Calculated properties

[r²SCAN+rVV10] monoclinic KNi2O4 in P21/m: cell volume per atom = 12 A^3/atom
[r2SCAN meta-GGA] monoclinic Gd3BiO3 in C2/m: cell volume per atom = 20 A^3/atom
[r²SCAN+rVV10] trigonal WTe2 in P-3m1: cell volume per atom = 26 A^3/atom
[r2SCAN meta-GGA] Ag2ICl in R32: cell volume per atom = 39 A^3/atom
[r²SCAN+rVV10] MgMn3Te4 in Pmma: cell volume per atom = 25 A^3/atom
[r2SCAN meta-GGA] TbScSeS2 in Cmcm: cell volume per atom = 22 A^3/atom
[r²SCAN+U] tetragonal ZnCo2O4 in I-4: cell volume per atom = 13 A^3/atom
[r2SCAN meta-GGA] cubic Li2MgTl in F-43m: cell volume per atom = 20 A^3/atom [observed: Li2MgTl (Fm-3m): volume = 19.68 Å³/atom (diffraction)]
[DFT (PBE)] LaPdCd4 in Cmcm: cell volume per atom = 24 A^3/atom
[r2SCAN meta-GGA] Ca3B2N4 in Immm, no spin: cell volume per atom = 14 A^3/atom
[r2SCAN meta-GGA] tetragonal Ta2W in I4/mmm, spin polarization neglected: cell volume per atom = 17 A^3/atom
[r²SCAN+U+rVV10] monoclinic K3NiMn2O6 in C2/m: cell volume per atom = 12 A^3/atom
[r²SCAN+rVV10] tetragonal NaAgGa2O4 in I-4: cell volume per atom = 13 A^3/atom
[r2SCAN meta-GGA] MnN in Cccm: cell volume per atom = 11 A^3/atom
[r2SCAN meta-GGA] orthorhombic Eu2IrPtSn4 in Amm2: cell volume per atom = 24 A^3/atom
[HSEsol] cubic Cs3AsS3 in P213: cell volume per atom = 37 A^3/atom
[r²SCAN+rVV10] MnO(OH)2 in P1: cell volume per atom = 8 A^3/atom
[r2SCAN meta-GGA] Li6BeSiH4 in I4/mmm: cell volume per atom = 10 A^3/atom
[r2SCAN meta-GGA] cubic LiMgMn6O8 in Fm-3m: cell volume per atom = 10 A^3/atom
[r²SCAN+D4] tetradymite Bi2Te2S: cell volume per atom = 32 A^3/atom [observed: volume = 32.29 Å³/atom (diffraction)]
[r²SCAN+U] cubic RbNi2F6 in Fd-3m: cell volume per atom = 14 A^3/atom
[r²SCAN+rVV10] monoclinic Ag2Zr5Se11 in C2/m: cell volume per atom = 25 A^3/atom
[r²SCAN+U] CaMoO3 in Pnma: cell volume per atom = 12 A^3/atom [observed: volume = 11.84 Å³/atom (diffraction)]
[r²SCAN+U] K2NiF5 in Immm: cell volume per atom = 16 A^3/atom
[DFT (PBE)] Heusler Fe2MnAl: cell volume per atom = 11 A^3/atom
[r2SCAN meta-GGA] trigonal NaTa2BS2 in P-3m1: cell volume per atom = 16 A^3/atom
[r²SCANh] tetragonal FrSrSb in P4/nmm: cell volume per atom = 49 A^3/atom
[rev-vdW-DF2] triclinic TlAs4O6F in P1: cell volume per atom = 19 A^3/atom
[r2SCAN meta-GGA] tetragonal KMn4As3 in P4/mmm: cell volume per atom = 22 A^3/atom
[r2SCAN meta-GGA] orthorhombic Tl2Zn3Se4 in Ibam: cell volume per atom = 26 A^3/atom
[r2SCAN meta-GGA] Ba3Ti2O7 in Fmm2: cell volume per atom = 14 A^3/atom
[DFT (PBE)] ramsdellite MnO2: cell volume per atom = 10 A^3/atom [observed: volume = 9.85 Å³/atom (diffraction)]